Computed values

HeZr8C4 (R-3m, rhombohedral); DFT (r2SCAN); calculated band gap 0.0 eV
LaY2Cu4 (Immm); DFT (r2SCAN); net magnetic moment 0.0 μB/atom
orthorhombic cobalt monophosphide; DFT (r2SCAN); density 6.60 g/cm³; energy above competing phases -18 meV/atom; cohesive energy 4.56 eV/atom; states at Fermi level 0.31 per eV per atom; vs experiment: density 6.24 g/cm³ (MnP type)
Ca2PdPt (Fm-3m, cubic); DFT-PBE; net magnetic moment 0.0 μB/atom
SiO2 cancrinite framework with 12 CH2 units in bridging positions; r2SCAN-D4; density 1.64 g/cm³
TaNb (P4/mmm, tetragonal); DFT-PBE; volume 19 Å³/atom
Na5BrCl4 (I4/mmm, tetragonal); DFT (r2SCAN); electronic permittivity by r2SCAN 2.47
WS2, doped with 10^20 cm⁻³ Ta, grown at 900 °C with anion share 0.8; our DFT code (r2SCAN) (remark: an upper limit); log10 of the compensating charge per cm³ 12
LiMo2Ni6 (Immm); DFT (r2SCAN); formation energy 0.0 eV/atom
BaNiSi (Pnma, orthorhombic); DFT (r2SCAN); volume 25 Å³/atom
barium azide (P21/m, monoclinic), H interstitial; the study of a defect (r2SCAN, against HSE06's band edges); defect's formation energy in mid-gap, under the growth that favours it 1.62 eV; formation energy of interstitial H⁺ at the valence-band top -0.53 eV
Cu2Sn (10-12) (P63/mmc, hexagonal); r2SCAN+rVV10 (remark: perhaps lowered by a distortion); surface energy 0.3 J/m2
B2CN2 (R3m, rhombohedral); DFT (r2SCAN); density 3.49 g/cm³; energy above competing phases 157 meV/atom; cohesive energy 6.86 eV/atom
AcIr (010) (Cmcm, orthorhombic); DFT-PBE; surface energy 0.6 J/m2
Si: silicon with 1 B added and 3 Si removed, in charge state −2, structure c0a109; our DFT code (PBEsol); energy from the start 0.02 eV
L12 Zr3In (110); DFT-PBE; work function 3.9 eV
CaBe2P2 (P-3m1, trigonal); r2SCAN+rVV10; density 2.51 g/cm³; cohesive energy 4.28 eV/atom
TlBiO2 (P2/c, monoclinic); G₀W₀@r2SCAN; calculated excess of the least direct gap over the band gap by G0W0, before the exciton 0.16 eV
YNi4In (100) (F-43m, cubic), another cut, no spin; r2SCAN+rVV10; surface energy 2.1 J/m2
Rb2BiF5 (Cmcm); DFT (r2SCAN); volume 19 Å³/atom
dimer-reconstructed HS–Si(O)–O–Si–CN surface (strain: +0.5%); VASP (PBE, half hole); N 1s shift -0.85 eV; Si 2p shift of the right atom 1.53 eV
K3ScBr6 (R-3); hybrid DFT (HSE06); calculated band gap 4.8 eV
L12 ZrPt3; DFT-PBEsol; volume 16 Å³/atom; vs experiment: volume 15.88 Å³/atom (diffraction)
potassium hexafluorobismuthate (R-3m, rhombohedral); hybrid DFT (HSE06); calculated least direct gap 4.98 eV